How well do first-principles methods describe Ce2SiO4Te (Pbcm)?

### Volume
| source | value | notes |
|---|---|---|
| measured | 16.33 Å³/atom | 153 K, diffraction |
| r2SCAN+U | 16.5 Å³/atom | calculated |